Simulation summary

Within r2SCAN+D3(BJ), rhombohedral CIN in R3m, no. 160 is found to have a calculated minimum vertical band gap of 4.771 eV.

Within SOGGA, trigonal CaSr2O3 in P-3m1, no. 164 is found to have a softest optical mode frequency at q = 0 (negative if unstable) of 99.52 cm^-1, an average electronic part of the relative permittivity of 3.939, a directionally averaged long-wavelength refractive index of 1.985 and a Δn (ne − no) of 0.001.

BaAuP in P63/mmc was studied in r2SCAN meta-GGA, where its cell volume per atom equals 26 Å³ per atom.

Within HISS, tetragonal Zn3SrSi in I4mm, no. 107 (remark: without LO-TO splitting) is found to have a top zone-centre optical mode of 299 cm^-1.

rhombohedral Pb3Mg2S3Se2 in R-3m, no. 166 was studied in PET-MAD-S 1.6 (machine-learned potential), where its cell volume per atom equals 24 Å³ per atom.

CuAs in P-3m1 was studied in PET-OMat-S (machine-learned potential), where its formation energy equals 0.1 eV per atom.

Within DFT (PBEsol), cubic MnMo2Fe in F-43m, no. 216 is found to have a density of states N(E) averaged over approximately EF ± 0.2 eV of 0.983 states/eV per atom, an avg. Fermi velocity vF of 2.612 10⁵ m/s, a spin polarisation near the Fermi level of 46.15 %, a G_VRH of 104.3 GPa, a Hill Young's modulus EH of 273.9 GPa and a C11 of 359.9 GPa.

Experimentally, unstrained LaTaO4 (Cmc21) has a volume of 13.63 Å³/atom (diffraction). tetragonal LaTaO4 (lanthanum tantalate) in I4_1/a, no. 88 ((001)-plane biaxial strain: +2.4%) was studied in r2SCAN meta-GGA, where its cell volume per atom equals 15 Å³ per atom.